HoCoO3 [Pnma] by PBEsol => lattice constant a 5.434 Å, lattice constant b 7.275 Å, lattice constant c 5.041 Å [lab value: a = 5.416, b = 7.375, c = 5.144 Å (diffraction, on the paper's own axes)]
L12 Ni3Si by r2SCAN0 => isotropic shear modulus 128 GPa, isotropic Young's modulus 332 GPa, isotropic Poisson's ratio 0.296, elastic constant C11 376 GPa, elastic constant C12 218 GPa, elastic constant C13 218 GPa [lab value: Young's modulus 139.3 GPa]
Fe2CoGa [F-43m] by optB88-vdW => spin moment of Fe 2.56 μB, spin moment of Co 1.07 μB
Er3Al5O12 [Ia-3d] by B3LYP => volume 10.8 Å³/atom [lab value: volume 10.78 Å³/atom (293 K, diffraction)]
KVO3 [Pbcm] by B3LYP => electronic permittivity 2.88
cubic perovskite CsSnCl3, cell and ions relaxed in r2SCAN+rVV10 by G0W0@PBE => calculated band gap 1.70 eV [lab value: optical gap 2.83 eV (at room temperature, by diffuse reflectance, on a powder)]
Ti2CS [P6_3/mmc] by vdW-DF-cx => isotropic shear modulus 143 GPa, isotropic Young's modulus 344 GPa, isotropic Poisson's ratio 0.203, elastic constant C11 352 GPa, elastic constant C12 104 GPa, elastic constant C13 114 GPa [lab value: shear modulus 129 GPa (polycrystal, sound velocity), Young's modulus 290 GPa (211 MAX phase), Poisson's ratio 0.16 (211 MAX phase)]
Ba3Zr2S7 [P4_2/mnm] by r2SCAN-L => calculated band gap 1.04 eV [lab value: band gap 1.28 eV (single crystal, 295 K, photoluminescence peak)]